Calculated properties

At the PBE+D3(BJ) level, WAs2 (I4/mmm) (remark: doubtful: it relaxed to a cell whose proportions differ from the given one's by over 8%; without LO-TO splitting) shows a maximum zone-center phonon frequency (no LO-TO splitting) of 210 cm-1.

According to MACE-MPA-0 (machine-learned potential), InPbTe2 (P4/mmm) has an incompressibility of 36 GPa.

According to r²SCAN, Sc2LuAlO6 (P-6m2) has a formation energy from the elements of -3.6 eV atom⁻¹.

At the LDA level, a 2D sheet of MoSe2 shows an electron affinity χ of 4.0 eV.

According to GGA-PBE, In3BSb2P2 (Cmm2) (at 3 GPa) (remark: doubtful) has a N(E) within ~0.2 eV of E_F of 0.076 states/eV per atom.

According to r²SCAN, Pt2Si3C3Sn2 (P3m1) has a N(E) within ~0.2 eV of E_F of 0.260 states/eV per atom.

According to GGA-PBEsol, Ag6InSn (P4/mmm) (-4.5% biaxial strain in the (001) plane) has a N(E) within ~0.2 eV of E_F of 0.290 states/eV per atom and an average in-plane stress (σ_xx + σ_yy)/2 (tensile > 0) of -6.830 GPa.

At the GGA-PBE level, Ta2Nb5C7 (C2/m) (C2/m order with 38% unlike pairs) shows a mean atomic volume of 11 Å^3/atom.

According to PW91, Cd6STe5 (Cm) (remark: doubtful: it includes the strain energy of another functional's geometry) has a formation energy from the elements of -0.5 eV atom⁻¹.

According to PET-OMAD-S (machine-learned potential), Au2O3I (R-3m) (at 4 GPa) has a mean atomic volume of 16 Å^3/atom.

At the r²SCAN level, ilmenite-type LiNbO3 (R-3) (remark: without LO-TO splitting) shows a maximum zone-center phonon frequency (no LO-TO splitting) of 790 cm-1. In experiments on it, the highest zone-centre phonon is 738 cm⁻¹ (powder, Raman scattering).

According to GGA-PBEsol, cubic perovskite LaTiO3 (+2.4% biaxial strain in the (001) plane) has a calculated band gap of 0.0 eV. Experimentally, unstrained LaTiO3 (Pnma) has a band gap of 0.2 eV (300 K, optical conductivity).